Computed values

| Compound | Symmetry | expt. | Method | Cell volume per atom [Å^3/atom] |
|---|---|---|---|---|
| indium niobate (InNbO4) | P2/c | volume 11.96 Å³/atom (diffraction) | DFT-r2SCAN | 12 |
| Fe8Mo3Ti | P3m1 | - | EAM (force field) | 13 |
| BiBa4As | Cmcm | - | rev-vdW-DF2 | 43 |
| SnTiSe | P3m1 | - | MACE-MPA-0 (machine-learned potential) | 22 |
| gallium(II) sulfide (GaS) | R-3m | GaS (P63/mmc): volume 21.57 Å³/atom (diffraction) | SevenNet-0+D3(BJ) (machine-learned potential) | 22 |
| Sn3Ge2 | Cm | - | PET-OMat-S (machine-learned potential) | 31 |
| TiZrSi4 | Amm2 | - | PET-OMAD-S (machine-learned potential) | 15 |
| carbon (C) | R-3m | C (Fd-3m): volume 5.67 Å³/atom (323 K, diffraction) | rev-vdW-DF2 | 9 |
| NbTiSrBaO6 | F-43m | - | MACE-MPA-0 (machine-learned potential) | 13 |
| PbPt | P63/mmc | volume 21.49 Å³/atom (diffraction) | PET-MAD-S 1.6 (machine-learned potential) | 22 |
| HfSeS | Cm | - | MACE-MPA-0+D3(BJ) (machine-learned potential) | 23 |
| SrPt5 | P6/mmm | volume 18.35 Å³/atom (diffraction) | DFT-PBEsol | 18 |
| Al2Ga2GeO8 | C2/m | - | DFT-PBEsol | 10 |
| HfGeSi2O8 | C222 | - | DFT-r2SCAN | 10 |
| ZrHfPb2O6 | P4/mmm | - | DFT-PBEsol | 14 |
| zincblende aluminum phosphide | F-43m | - | vdW-DF-C09 | 21 |